First-principles data

We ran GGA-PBE on rhombohedral AlYO3 (space group No. 167) and found that its average volume per atom is 10.4 Å³/atom. Experimentally, AlYO3 (P63/mmc) has a volume of 12.34 Å³/atom (diffraction).